When Ca2ZnNi2 (#71) (+1.6% biaxial strain parallel to (100)) is calculated with SevenNet-l3i5 (machine-learned potential), the volume per atom is 19.6 Å³/atom.
When Sc2MoC2 (#15) is calculated with r²SCAN, the volume per atom is 14.0 Å³/atom.
When Na3EuBi2S6 (#12) is calculated with PET-OMat-S (machine-learned potential), the volume per atom is 24.4 Å³/atom.
We ran LDA on AuPt2 (P-3m1) and found that its volume per atom is 15.3 Å³/atom.
We ran r²SCAN on K2CaCdSb2 (#115) and found that its volume per atom is 34.8 Å³/atom.
When CdIr2Sn2 (#164) is calculated with r2SCAN+D3(BJ)-ATM, the volume per atom is 19.2 Å³/atom.
We ran PET-MAD-S 1.6 (machine-learned potential) on Ba3MgN (#221) and found that its volume per atom is 35.2 Å³/atom.
When La3GeSe2 (C2/m) is calculated with r2SCAN+SOC, the volume per atom is 29.5 Å³/atom.
When chalcopyrite MgSiAs2 (#122) is calculated with GGA-PBEsol, the volume per atom is 23.4 Å³/atom.
When CsK2TlCl4 (P2/m) is calculated with r2SCAN+SOC, the volume per atom is 34.4 Å³/atom.
When TiRu2IrAl2 (#65) is calculated with HSE, the volume per atom is 13.6 Å³/atom.
We ran PET-OMat-S (machine-learned potential) on ordered Cd0.75Zn0.25S0.75Se0.25 (#160) and found that its volume per atom is 25.4 Å³/atom.
Experimentally, ZnS (4-layer polytype, P63mc) at ambient pressure has a volume of 19.81 Å³/atom (diffraction). When 4H-ZnS (#186) (pressurized to 2.5 GPa) is calculated with GGA-PBEsol, the volume per atom is 18.6 Å³/atom.
We ran r²SCAN on ordered BaMg0.5Cd0.5ZnSe3 (#12) (+1.6% biaxial strain parallel to (010)) and found that its volume per atom is 26.6 Å³/atom.
We ran rev-vdW-DF2 on In2BiSe (#166) and found that its volume per atom is 29.0 Å³/atom.
We ran GGA-PBEsol on Hf2TaIrO8 (#35) and found that its volume per atom is 11.8 Å³/atom.
We ran HISS on ScNb2Zn (#123) and found that its volume per atom is 18.1 Å³/atom.
When MgCu2Ga (P4/mmm) is calculated with SCAN (remark: doubtful: it relaxed to a cell whose proportions differ from the given one's by over 8%), the volume per atom is 13.6 Å³/atom.
We ran LDA on TiCuAl2 (P4/mmm) and found that its volume per atom is 13.9 Å³/atom.
When Au2InPdSb2 (#160) is calculated with r²SCAN, the volume per atom is 23.1 Å³/atom.
When ordered In0.5Ga0.5P0.5Sb0.25As0.25 (#3) is calculated with BLYP, the volume per atom is 28.5 Å³/atom.
As measured, PdCu (Pm-3m) at ambient pressure has a volume of 13.34 Å³/atom (diffraction). We ran GGA-PBEsol on B2 PdCu (#221) (pressurized to 4 GPa) and found that its volume per atom is 12.7 Å³/atom.
Experimentally, LaGaO3 (Pnma) has a volume of 11.74 Å³/atom (diffraction). We ran PET-MAD-S 1.6 (machine-learned potential) on orthorhombic LaGaO3 (Pnma) and found that its volume per atom is 11.8 Å³/atom.
We ran r²SCAN on LaCu4Ag2 (#139) and found that its volume per atom is 16.6 Å³/atom.
We ran mBEEF on LiYSe2 (#141) and found that its volume per atom is 23.5 Å³/atom.
In experiments on LiIrGa2 (Fm-3m), the volume is 13.53 Å³/atom (diffraction). When full-Heusler LiIrGa2 is calculated with MS2, the volume per atom is 13.6 Å³/atom.
When BiSbTe2I2 (#6) is calculated with r2SCAN+D3(BJ), the volume per atom is 37.6 Å³/atom.
When Y3PBi2 (#164) is calculated with r2SCAN+SOC, the volume per atom is 28.2 Å³/atom.
We ran r²SCAN on Sr2CoRuFe2Si4 (#21) and found that its volume per atom is 17.2 Å³/atom.
When FeBr4 (#65) is calculated with rVV10, the volume per atom is 25.9 Å³/atom.
We ran MACE-MPA-0 (machine-learned potential) on AuInSb2 (#99) (remark: doubtful: it relaxed to a cell whose proportions differ from the given one's by over 8%) and found that its volume per atom is 24.7 Å³/atom.
We ran PET-MAD-S 1.6 (machine-learned potential) on Ta2WB2 (P4/mbm) and found that its volume per atom is 12.2 Å³/atom.